Volume, by material and method

UAu2 (P6/mmm). Calculations give 20.91 Å³/atom with DFT-r2SCAN. Experiment gives 20.31 Å³/atom (diffraction).

TlIn5Se7 (P21/m). Calculations give 26 Å³/atom with r²SCAN+rVV10. In the lab it is 25.80 Å³/atom (diffraction).

CaAs (P-62m). Calculations give 24.73 Å³/atom with DFT (LDA), 25.77 Å³/atom with HSEsol, 25.65 Å³/atom with DFT-PBEsol, 26.37 Å³/atom with DFT-r2SCAN and 26.64 Å³/atom with DFT-PBE. In the lab it is 26.39 Å³/atom (diffraction).

C6H8Cl2N4O8 (P21/c). Calculations give 9.78 Å³/atom with r²SCAN+rVV10. In the lab it is 10.38 Å³/atom (223 K, diffraction).

C4H2O4N2 (P21/c). Calculations give 9.653 Å³/atom with r²SCAN+D3(BJ)-ATM, 9.44 Å³/atom with r²SCAN+rVV10, 9.728 Å³/atom with rVV10 and 9.579 Å³/atom with r²SCAN+D3(BJ). Experiment gives 10.12 Å³/atom (293 K, diffraction).

B2 CeHg. Calculations give 28.65 Å³/atom with DFT-r2SCAN. Measurements give 27.61 Å³/atom (diffraction).

C12H26Cl2N2O2 (P-1). Calculations give 8.08 Å³/atom with r²SCAN+rVV10. Measurements give 8.47 Å³/atom (173 K, diffraction).

(C6H13N2)(H2AsO4)·H2O (P-1). Calculations give 8.173 Å³/atom with HSE06+D3, 8.7 Å³/atom with MACE-MPA-0+D3(BJ) (machine-learned potential) and 8.02 Å³/atom with r²SCAN+rVV10. In the lab it is 8.40 Å³/atom (120 K, diffraction).

CaZnSi2O6 clinopyroxene. Calculations give 11.21 Å³/atom with PBE0, 11.08 Å³/atom with DFT-PBEsol, 11.23 Å³/atom with DFT-HSE06, 11.57 Å³/atom with DFT-PBE and 10.74 Å³/atom with DFT (LDA). Measurements give 11.10 Å³/atom (298 K, diffraction) and 11.18 Å³/atom (diffraction).

TlCd(NO2)3 (R3). Calculations give 13.86 Å³/atom with DFT-PBEsol, 13.92 Å³/atom with DFT-r2SCAN, 14.53 Å³/atom with DFT-HSE06, 14.97 Å³/atom with SevenNet-l3i5 (machine-learned potential) and 13.51 Å³/atom with r²SCAN+rVV10. Experiment gives 14.07 Å³/atom (diffraction).

RbLi2Ga2(BO3)3 (P2/c). Calculations give 11.66 Å³/atom with DFT-r2SCAN. Experiment gives 11.69 Å³/atom (296 K, diffraction).

BaEr2Te4 (Pnma). Calculations give 34.54 Å³/atom with r²SCAN+rVV10. Experiment gives 34.43 Å³/atom (diffraction).

C5H5ON3 (P-1). Calculations give 9.55 Å³/atom with HSE06+D3, 9.338 Å³/atom with rVV10, 9.276 Å³/atom with r²SCAN+D3(BJ), 8.998 Å³/atom with vdW-DF3-opt1 and 9.169 Å³/atom with r²SCAN+rVV10. In the lab it is 9.55 Å³/atom (10 K, diffraction) and 9.62 Å³/atom (122 K, diffraction).

C8H20N6O4S2 (P-1). Calculations give 8.81 Å³/atom with r²SCAN+rVV10. Experiment gives 9.39 Å³/atom (298 K, diffraction).

LiH2PO4 (Pna21). Calculations give 10.19 Å³/atom with the RPA on the volume (on r²SCAN's orbitals), 10.19 Å³/atom with DFT-r2SCAN and 9.79 Å³/atom with r²SCAN+rVV10. Measurements give 10.29 Å³/atom (diffraction).

Cs2Mg(H2P2O7)2·2H2O (P-1). Calculations give 12.56 Å³/atom with DFT-r2SCAN. In the lab it is 12.67 Å³/atom (173 K, diffraction).